Relaxed structures from a DFT study of Ni on Ti's site in TiO2 (P42/mnm)

They can include metastable forms and reference structures, such as a clean host or a free molecule. Learned potentials proposed many of the starting structures, and made any amorphous part.

A periodic cell (NiO52Ti25, charge +1, net moment 1 μB), relaxed in DD-RSH-CAM with forces of up to 0.13 eV/Å left:
78
Lattice="9.1927 0 -2.9531 0 4.5963 -8.8593 4.5963 9.1927 0" pbc="T T T"
Ni 13.505 13.724 -11.725
Ti 6.961 6.893 -10.323
O 10.099 8.204 -10.329
O 8.344 10.011 -10.326
Ti 11.478 11.458 -10.28
O 10.06 12.897 -10.314
O 8.258 5.558 -10.207
Ti 9.245 4.629 -8.893
Ti 4.62 4.691 -8.874
O 3.077 7.672 -8.867
Ti 4.598 9.246 -8.914
O 5.985 10.633 -8.895
O 7.818 12.353 -8.865
O 12.342 12.376 -8.864
O 5.973 6.023 -8.824
O 10.645 6.022 -8.838
O 7.774 7.793 -8.824
Ti 9.237 9.084 -8.765
O 10.576 10.574 -8.836
O 5.476 3.747 -7.379
O 3.666 5.501 -7.383
O 8.281 5.498 -7.352
O 5.468 8.301 -7.389
O 8.308 10.044 -7.389
O 3.694 10.057 -7.379
O 12.876 10.129 -7.416
Ti 6.85 11.608 -7.44
Ti 11.385 11.581 -7.397
O 0.897 3.677 -7.292
Ti 6.886 6.869 -7.347
O 10.096 8.275 -7.346
Ti 11.463 6.826 -7.236
Ti 2.464 7.037 -7.17
Ti 4.708 9.234 -5.978
O 3.206 3.201 -5.936
O 7.753 3.203 -5.924
Ti 4.557 4.589 -5.871
Ti 9.058 4.585 -5.91
O 5.987 6.03 -5.879
O 10.59 5.98 -5.886
O 7.754 7.792 -5.873
Ti 9.137 9.295 -5.882
O 6.023 10.592 -5.931
O 10.547 10.633 -5.915
O 3.24 7.828 -5.828
Ti 2.222 2.339 -4.481
O 12.812 10.114 -4.521
Ti 6.9 2.241 -4.404
O 10.073 3.615 -4.425
O 0.884 3.718 -4.436
O 5.478 3.747 -4.42
O 8.31 5.443 -4.409
O 3.708 5.499 -4.407
Ti 6.851 6.995 -4.429
O 5.481 8.34 -4.409
O 10.074 8.291 -4.422
O 8.303 10.081 -4.416
Ti 11.43 6.9 -4.35
Ti 4.429 9.345 -3.068
O 1.395 1.47 -3.046
O 3.205 3.203 -3.007
Ti 9.276 4.509 -3.001
Ti 4.705 4.662 -2.952
Ti 9.234 9.173 -2.953
O 6.012 1.398 -2.942
O 7.776 3.168 -2.941
O 10.562 5.932 -2.936
O 5.988 6.059 -2.886
O 12.272 7.689 -2.927
O 3.22 7.778 -2.899
O 7.793 7.772 -2.919
Ti 2.407 2.388 -1.647
O 3.75 0.933 -1.501
O 5.468 3.721 -1.463
O 3.676 5.453 -1.459
Ti 7.147 6.709 -1.461
O 5.743 8.764 -1.358
O 1.535 0.602 -0.665

A periodic cell (NiO52Ti25, net moment 4 μB), relaxed in DD-RSH-CAM with forces of up to 0.19 eV/Å left:
78
Lattice="9.1927 0 -2.9531 0 4.5963 -8.8593 4.5963 9.1927 0" pbc="T T T"
O 8.289 5.5 -10.295
Ti 6.934 6.875 -10.34
O 10.096 8.267 -10.343
O 8.319 10.069 -10.33
Ti 11.493 11.485 -10.305
O 10.077 12.912 -10.322
Ti 9.203 4.615 -8.894
O 1.357 5.951 -8.851
O 6.007 10.617 -8.857
O 7.785 12.39 -8.862
O 12.38 12.387 -8.858
Ti 4.618 4.631 -8.849
O 6.001 6.012 -8.848
O 10.619 6.023 -8.843
O 3.189 7.786 -8.849
O 7.786 7.786 -8.848
Ti 4.608 9.192 -8.848
Ti 9.173 9.195 -8.846
O 10.6 10.594 -8.844
O 5.482 3.722 -7.38
O 3.676 5.506 -7.392
O 8.307 5.486 -7.364
Ti 6.895 6.901 -7.379
O 5.492 8.313 -7.373
O 10.086 8.298 -7.368
O 3.713 10.086 -7.368
O 8.311 10.076 -7.383
O 12.91 10.097 -7.379
Ti 11.488 11.478 -7.369
Ti 6.883 11.553 -7.412
O 0.905 3.695 -7.345
Ti 11.462 6.865 -7.316
Ti 2.387 6.989 -7.267
O 3.194 3.19 -5.905
O 7.786 3.192 -5.905
Ti 4.603 4.59 -5.882
Ti 9.162 4.571 -5.919
O 6.004 6.014 -5.9
O 10.602 5.994 -5.888
O 3.208 7.806 -5.872
O 7.789 7.788 -5.902
Ti 4.637 9.236 -5.872
Ti 9.195 9.209 -5.907
O 6.016 10.605 -5.906
O 10.598 10.606 -5.908
Ti 2.279 2.3 -4.464
O 12.888 10.096 -4.452
Ti 6.933 2.263 -4.411
O 0.9 3.704 -4.42
O 5.487 3.723 -4.434
O 10.097 3.67 -4.409
O 3.714 5.499 -4.419
O 8.311 5.478 -4.425
Ti 6.905 6.912 -4.438
Ti 11.501 6.891 -4.4
O 5.5 8.311 -4.425
O 10.081 8.308 -4.415
O 8.308 10.088 -4.424
O 1.432 1.428 -2.951
O 3.21 3.207 -2.968
O 7.783 3.179 -2.951
O 6.02 6.008 -2.953
O 7.798 7.785 -2.954
Ti 9.192 9.186 -2.955
O 6.007 1.41 -2.944
Ti 4.67 4.642 -2.946
Ti 9.208 4.616 -2.944
O 10.593 5.992 -2.94
O 3.187 7.784 -2.93
O 12.353 7.757 -2.936
Ni 13.693 9.094 -2.946
Ti 4.616 9.209 -2.903
Ti 2.386 2.396 -1.564
O 3.68 0.909 -1.456
O 5.486 3.723 -1.47
O 3.715 5.492 -1.472
Ti 6.882 6.945 -1.468
O 5.505 8.29 -1.503

A periodic cell (NiO52Ti25, charge -1, net moment 3 μB), relaxed in DD-RSH-CAM with forces of up to 0.12 eV/Å left:
78
Lattice="9.1927 0 -2.9531 0 4.5963 -8.8593 4.5963 9.1927 0" pbc="T T T"
O 8.291 5.5 -10.294
Ti 6.926 6.867 -10.342
O 10.085 8.299 -10.331
O 8.309 10.08 -10.338
Ti 11.519 11.504 -10.347
O 10.085 12.9 -10.33
Ni 0.002 4.596 -8.859
Ti 4.603 4.599 -8.856
Ti 9.194 4.585 -8.916
O 1.412 6.007 -8.858
O 5.999 6.004 -8.853
O 10.605 6.006 -8.857
O 3.189 7.784 -8.858
O 7.782 7.787 -8.852
Ti 9.205 9.216 -8.868
O 6.005 10.606 -8.859
O 10.598 10.6 -8.858
O 7.781 12.385 -8.86
O 12.38 12.378 -8.86
Ti 4.596 9.167 -8.846
O 5.484 3.71 -7.385
O 3.705 5.485 -7.376
O 8.303 5.49 -7.375
Ti 2.275 6.878 -7.387
Ti 6.92 6.894 -7.391
O 5.483 8.306 -7.384
O 10.086 8.302 -7.382
O 3.708 10.086 -7.381
O 8.305 10.082 -7.382
O 12.898 10.087 -7.389
Ti 6.875 11.501 -7.382
Ti 11.497 11.478 -7.378
O 0.905 3.689 -7.34
O 3.197 3.186 -5.899
O 7.781 3.19 -5.915
Ti 4.607 4.598 -5.9
Ti 9.206 4.611 -5.931
O 6.007 6.004 -5.902
O 10.601 6.003 -5.909
O 3.192 7.786 -5.902
O 7.786 7.784 -5.909
Ti 4.587 9.18 -5.88
Ti 9.19 9.191 -5.912
O 6.012 10.598 -5.897
O 10.596 10.602 -5.912
O 12.889 10.099 -4.471
Ti 2.299 2.31 -4.435
Ti 6.92 2.287 -4.43
O 0.895 3.702 -4.423
O 5.488 3.707 -4.43
O 10.085 3.703 -4.43
O 3.707 5.487 -4.429
O 8.31 5.482 -4.428
Ti 2.303 6.893 -4.429
Ti 6.875 6.896 -4.422
Ti 11.518 6.909 -4.424
O 5.49 8.299 -4.436
O 10.088 8.303 -4.435
O 8.309 10.079 -4.426
O 1.414 1.41 -2.951
O 6.013 1.404 -2.952
O 3.196 3.189 -2.954
O 7.789 3.182 -2.953
Ti 9.197 4.619 -2.965
O 6.012 6.002 -2.959
O 10.604 6.005 -2.954
O 3.189 7.782 -2.955
O 7.794 7.784 -2.958
O 12.381 7.782 -2.953
Ti 9.189 9.188 -2.955
Ti 4.589 4.571 -2.942
Ti 4.602 9.201 -2.894
O 3.708 0.889 -1.481
Ti 2.274 2.285 -1.465
O 5.483 3.709 -1.473
O 3.708 5.489 -1.481
Ti 6.869 6.916 -1.47
O 5.503 8.289 -1.518
